With MACE-MPA-0 (machine-learned potential), we obtain for a neutral Te interstitial in ZnCdTe2 [I-42d] (32-atom cell, from the pure elements) a formation energy of 2.00 eV.
With DFT-PBE, we obtain for the (101) face of L10 FePt [P4/mmm] (6.5 Å thick layer) a density of states within about 0.2 eV of the Fermi level of 0.908 states/eV per atom, a spin polarisation near the Fermi level of -51.33 % and a largest spin moment on one atom of 2.935 μB.
Calculations on the (101̄0) face of 2H-GaSb (14.9 Å thick layer) with DFT-HSE06 yield an electron affinity of 3.77 eV. As measured, GaSb (F-43m) has an electron affinity of 4.06 eV (approximate value).
With DFT-PBE, we obtain for a tantalum-on-tungsten substitution (Ta_W) (next to 3 S and 3 Se) in ordered WS₁.₅Se₀.₅ [P3m1] (sublattice concentration 1/8) a theoretical widest gap near the Fermi level of 0.548 eV and a theoretical gap between filled and empty levels of 0.000 eV.
Calculations on the (112̄0) face of AlCNbTi [P6̄m2] (7.6 Å thick layer) with DFT-r2SCAN yield a work function of 3.38 eV.
With DFT (LDA), we obtain for Cs₂S₃ [Cmc2₁] (remark: doubtful: it includes the strain energy of another functional's geometry) a formation energy of -0.97 eV per atom.
Calculations on the (100) face of NNbTa [P4/nmm] (7.8 Å thick layer) with MACE-MPA-0 (machine-learned potential) yield a surface energy of 2.08 J/m².
Calculations on neutral phosphorus on the gallium site (P_Ga) in Al₂GaP₃ [P3m1] (supercell of 24 atoms) with PBE+D3(BJ) yield a net spin moment of the cell of 0.004 μB and a largest spin moment on one atom of 0.000 μB.
Calculations on a neutral Au vacancy in purple plague (AuAl2) [Fm-3m] (24-atom cell) with DFT-PBEsol yield a density of states within about 0.4 eV of the Fermi level of 0.309 states/eV per atom.
With DFT (LDA), we obtain for an atomically thin sheet of 2H-Te₂W [P6₃/mmc] (3L) an ionization potential of 4.73 eV.
Calculations on the (010) surface of beta-TaNO [P21/c] (7.6 Å film) with r2SCAN+D3(BJ)-ATM yield a surface energy of 3.61 J/m².
Calculations on a chromium-on-iron substitution (Cr_Fe) in FeIn₂S₄ [I4₁/amd] (sublattice concentration 1/4) with rSCAN (remark: doubtful: it includes the strain energy of another functional's geometry) yield a substitution energy of -0.23 eV.
Calculations on an atomically thin sheet of Ga₃SeTe₂ with PBEsol+D3 yield an electron affinity of 3.59 eV.
With DFT-PBEsol, we obtain for a tantalum-on-zirconium substitution (Ta_Zr) in ordered Hf₀.₅Zr₀.₅O₂ [Pban] (sublattice concentration 1/4) a net spin moment of the cell of 0.968 μB.
Calculations on the (100) face of AgFSSr [P4/nmm] (8.1 Å thick layer) with rev-vdW-DF2 (remark: doubtful: it includes the strain energy of another functional's geometry) yield a surface energy of 0.91 J/m².
With DFT (LDA), we obtain for orthorhombic GeS [Pnma] a volume of 19.0 Å³ per atom. As measured, GeS (Pnma) has a volume of 20.48 Å³/atom (diffraction).